{"formula": "In5Sb3Te3", "sg": "Pmm2", "xc": "DFT (PBEsol)", "volume [Å³ per atom]": 35.5}
{"formula": "WAlO₄", "sg": "Cmmm, #65", "case": "(010) in-plane biaxial strain of +3.6%", "xc": "HSE06 hybrid DFT", "volume [Å³ per atom]": 10.4, "experimental value": "unstrained WAlO4 (C2/m): volume 9.78 Å³/atom (diffraction)"}
{"formula": "MgAl2Se4", "sg": "I-4", "xc": "DFT (PBEsol)", "volume [Å³ per atom]": 25.0}
{"formula": "Pb₂Si₃", "sg": "R3̄m, #166", "xc": "r²SCAN+rVV10", "volume [Å³ per atom]": 27.4}
{"formula": "ordered Sn₀.₃Si₀.₇", "sg": "I4̄m2, #119", "case": "-3% [110] uniaxial strain", "xc": "r2SCAN meta-GGA", "volume [Å³ per atom]": 23.7}
{"formula": "MgAu₂Ga", "sg": "P4/mmm, #123", "xc": "TM", "volume [Å³ per atom]": 16.6, "experimental value": "MgAu2Ga (P63/mmc): volume 17.91 Å³/atom (297 K, diffraction)"}
{"formula": "TaNiCo₃Cu", "sg": "R3m, #160", "xc": "r2SCAN meta-GGA", "volume [Å³ per atom]": 12.0}
{"formula": "Rb3O4F", "sg": "I4/mmm", "xc": "SevenNet-l3i5 (machine-learned potential)", "volume [Å³ per atom]": 21.8}
{"formula": "Hf₅S₃Se₅Te₂", "sg": "P3m1, #156", "case": "(0001) in-plane biaxial strain of +4.5%", "xc": "r²SCAN+D3(BJ)", "volume [Å³ per atom]": 27.1}
{"formula": "BaLaIr2Ge6", "sg": "Amm2", "xc": "HSE06 hybrid DFT", "volume [Å³ per atom]": 20.4}
{"formula": "ordered Ga₀.₃₇₅Al₀.₆₂₅N", "sg": "P3m1, #156", "xc": "r2SCAN meta-GGA", "volume [Å³ per atom]": 10.8}
{"formula": "Pt₃In", "sg": "R3̄m, #166", "xc": "HSEsol+SOC", "volume [Å³ per atom]": 15.7, "experimental value": "Pt3In (Pm-3m): volume 15.86 Å³/atom (diffraction)"}
{"formula": "HfZr₅Rh₄Cu₂", "sg": "I4mm, #107", "xc": "r2SCAN meta-GGA", "volume [Å³ per atom]": 17.4}
{"formula": "α-As₂Te₃", "xc": "r²SCAN+D3(BJ)", "volume [Å³ per atom]": 29.1, "experimental value": "volume 28.35 Å³/atom (300 K, diffraction)"}
{"formula": "Sn3SSe2", "sg": "C2/c", "xc": "BEEF-vdW", "volume [Å³ per atom]": 27.7}
{"formula": "Be2CdHgTe4", "sg": "I-4", "xc": "HSE06 hybrid DFT", "volume [Å³ per atom]": 28.0}